MACE-MPA-0 (machine-learned potential) predicts that Ti2InC MAX phase has an E_f of -0.71 eV atom⁻¹.
r2SCAN+D4 gives K6Au2IBr3 in No. 5 a hole effective mass (harmonic mean over directions) of 3.259 m_e.
GGA-PBEsol gives SiC in No. 44 an atomic volume of 11.3 A^3/atom. Experiment gives SiC (R3m) a volume of 10.33 Å³/atom (diffraction).
GGA-PBEsol gives HfZr2TiN4 in Pmmm an E_f of -1.93 eV atom⁻¹.
TPSS gives Ga4AsSb3 in No. 160 (remark: doubtful: it includes the strain energy of another functional's geometry) an E_f of -0.16 eV atom⁻¹.
GGA-PBEsol gives CsBiS2 in No. 160 a wavenumber of the lowest-lying optical phonon at the Brillouin zone centre (negative if imaginary) of 43.59 cm-1, a direction-averaged optical dielectric constant of 7.900 and a n∞ (orientational average) of 2.811.
DFT-LDA predicts that Ca3GaO in Pm-3m has an atomic volume of 20.5 A^3/atom.
GGA-PBEsol predicts that TaNb3Mo2C3 in No. 156 has an atomic volume of 13.2 A^3/atom.
GGA-PBEsol gives MgYNO in No. 26 a G_VRH of 42.26 GPa, an E_VRH of 113.3 GPa, a Poisson's ratio (Voigt–Reuss–Hill average) of 0.340, a polycrystalline P-wave velocity of 6.448 km/s and a transverse wave speed cT in a polycrystalline solid of 3.175 km/s.
optB88-vdW predicts that cubic CaGeO3 perovskite has an atomic volume of 10.8 A^3/atom. Experiment gives CaGeO3 (Pnma) a volume of 10.32 Å³/atom (diffraction).
OFR2 gives Mo3Ru in No. 123 an atomic volume of 15.0 A^3/atom.
HSE06+BSE predicts that HgZrF6 in No. 148 has an Eb (lowest direct exciton) of 2.652 eV, a first bright exciton energy EX of 5.323 eV and a real part of the complex refractive index at 589 nm with excitonic effects of 1.600.
SevenNet-0 (machine-learned potential) predicts that TiIrRuSn in No. 119 (remark: doubtful: it relaxed to a cell whose proportions differ from the given one's by over 8%) has an incompressibility of 203 GPa.
SOGGA predicts that Na5H4Cl in Immm (remark: without LO-TO splitting) has a maximum zone-center phonon frequency (no LO-TO splitting) of 826 cm-1.
PET-MAD-S 1.6+D3(BJ) (machine-learned potential) predicts that In2Ga3N5 in No. 119 has an E_f of -0.45 eV atom⁻¹.
HSE predicts that CsCaSb in P4/nmm has a calculated Eg of 2.23 eV.
WC gives LaBiGa2O6 in Imm2 (on the lattice of LaBiAl2O6) a calculated Eg^dir of 3.239 eV.
HSE gives Ga4C2SSe in No. 82 a calculated Eg^dir of 2.247 eV and a hole effective mass (harmonic mean over directions) of 0.315 m_e.
GGA-PBEsol predicts that AlInGa2S4Se2 in No. 1 has a calculated Eg^dir of 0.712 eV.
HSE gives Cd2Zn3Se5 in No. 160 (in the Mg2Zn3Se5 lattice) a calculated Eg of 1.88 eV.
GGA-PBEsol predicts that Ta2MoC2Si in No. 107 has an incompressibility of 226 GPa.
GGA-PBEsol gives WC-type NbN (+3% shear, axes [11-20] and [1-100]) (remark: doubtful) a ħω_p (directional average) of 1.752 eV. As measured, NbN (Fm-3m) has a plasma energy of 10.6 eV (film, ellipsometry).
HSE gives In3S2 in No. 166 (in the Sc3S2 lattice) a DOS within ~0.2 eV of EF of 0.205 states/eV per atom.
GGA-PBEsol gives NiSn4 in I4/mmm (-1.2% biaxial strain in the (001) plane) a DOS within ~0.2 eV of EF of 0.461 states/eV per atom and an average in-plane stress (tensile positive) of -2.085 GPa.
HSE gives Ga6N2P3As in No. 156 a calculated Eg of 0.00 eV.
PET-OMat-S (machine-learned potential) gives OsPt5 in No. 65 an E_f of 0.08 eV atom⁻¹.
GGA-PBEsol gives ScInAl2N4 in No. 160 a calculated Eg of 1.54 eV.
PBEsol+D4+SOC gives Na2ThAs2 in No. 164 an E_f of -0.76 eV atom⁻¹.
GGA-PBEsol predicts that pyrite-type SnO2 in Pa-3 (+2.25% shear strain between [110] and [001]) (remark: without LO-TO splitting) has a maximum zone-center phonon frequency (no LO-TO splitting) of 632 cm-1. Measurements on unstrained SnO2 (rutile, P42/mnm) find a highest zone-centre phonon of 782 cm⁻¹ (single crystal, B2g, Raman active).
HSE predicts that SrThBr6 in No. 148 (biaxially strained by -2% in the (0001) plane) has a calculated Eg of 5.42 eV.
MACE-MPA-0+D3(BJ) (machine-learned potential) gives In3Ga5P2As6 in No. 160 (remark: without LO-TO splitting) a maximum zone-center phonon frequency (no LO-TO splitting) of 354 cm-1.
GGA-PBEsol gives Ru2Mo3N5 in No. 187 a DOS within ~0.2 eV of EF of 0.627 states/eV per atom.